First-principles data

linear response in PBEsol gives Zr2H (Pn-3m) a λep of 0.71.

linear response in PBEsol predicts that LuPd2Sn (Fm-3m) has a λep of 0.74. When LuPd2Sn (Fm-3m) is measured, the electron–phonon coupling constant is 0.58 (polycrystal, by McMillan's formula, inverted McMillan formula from Tc and the Debye temperature).

linear response in PBEsol predicts that In3Ti2Li (P4/mmm) has a λep of 0.29.

linear response in PBEsol gives SnZnK7Rb (P3m1) a λep of 0.14.

linear response in PBEsol gives Al2Co (Fm-3m) a λep of 0.37.

linear response in PBEsol gives YTe2 (P4/nmm) a λep of 0.46.

linear response in PBEsol gives Sn3Pt2PdLa3 (P-62m) a λep of 0.24.

linear response in PBEsol gives SrPd2Ge2 (I4/mmm) a λep of 0.71.

linear response in PBEsol predicts that NbPdCu4 (F-43m) has a λep of 0.56.

linear response in PBEsol gives BiPb3Ag2 (Fmm2) a λep of 0.81.

linear response in PBEsol predicts that LuBC (Cmcm) has a λep of 0.29.

linear response in PBEsol predicts that AlBeRe2 (P4mm) has a λep of 0.36.

linear response in PBEsol predicts that Re3Tc (Pm-3m) has a λep of 0.95.

linear response in PBEsol gives PtLi2Ge (F-43m) a λep of 0.54.

linear response in PBEsol predicts that BiRbO3 (Pm-3m) has a λep of 1.15.

linear response in PBEsol gives ZnLi3 (Fm-3m) a λep of 0.76.